formula  symmetry  theory  remark  result  measured
rhombohedral LiNdSSe  R3m  DFT-HSE06  4f levels left out  computed minimum vertical gap between the valence and conduction bands 3.36 eV; computed energy gap including spin-orbit interaction 2.35 eV  -
tetragonal F4LiTl  I4_1/a  DFT-HSE06  -  computed minimum vertical gap between the valence and conduction bands 4.74 eV  -
A-type Lu2O3  P-3m1  DFT-HSE06  -  computed minimum vertical gap between the valence and conduction bands 5.47 eV; theoretical density 10.33 g/cm^3  Lu2O3 (Ia-3): band gap = 5.5 eV (optical edge), density = 9.4 g/cm³ (powder)
cubic Na3SbSe4  I-43m  r2SCAN+rVV10  -  computed minimum vertical gap between the valence and conduction bands 1.36 eV  -
rhombohedral As6Re3Si  R-3m  r2SCAN+rVV10  -  computed minimum vertical gap between the valence and conduction bands 1.06 eV  -
Mn4SeS3  P-43m  DFT-r2SCAN  -  computed minimum vertical gap between the valence and conduction bands 2.13 eV  -
triclinic C2HNBr3  P-1  r2SCAN+D4  -  computed minimum vertical gap between the valence and conduction bands 2.52 eV  -
monoclinic Ag3KSe2  C2/m  DFT-HSE06  -  computed minimum vertical gap between the valence and conduction bands 1.24 eV  -
monoclinic B2Ba2CaO6  C2/m  DFT-PBE  -  computed minimum vertical gap between the valence and conduction bands 4.18 eV  -
monoclinic MoO4Ta  P2/c  r2SCANh  -  computed minimum vertical gap between the valence and conduction bands 2.54 eV; theoretical density 8.10 g/cm^3  -
Ba2ThHfO6  I4/m  DFT-HSE06  -  computed minimum vertical gap between the valence and conduction bands 5.98 eV  -
monoclinic AuLu3O6  C2/m  DFT-HSE06  -  computed minimum vertical gap between the valence and conduction bands 3.46 eV  -
monoclinic AlCs6Sb3  P2_1/m  DFT-HSE06  -  computed minimum vertical gap between the valence and conduction bands 1.41 eV  -
KB5O7(OH)2·H2O  P21/c  r2SCAN+rVV10  -  computed minimum vertical gap between the valence and conduction bands 6.84 eV  -
cubic K3SbTe3  P2_13  HSEsol  -  computed minimum vertical gap between the valence and conduction bands 2.43 eV; computed energy gap including spin-orbit interaction 2.22 eV; theoretical density 3.75 g/cm^3; formation energy ΔEcp relative to the most competing phases -54 meV atom⁻¹  -
CsLuMo2O8  Pccm  DFT-HSE06  -  computed minimum vertical gap between the valence and conduction bands 5.01 eV  -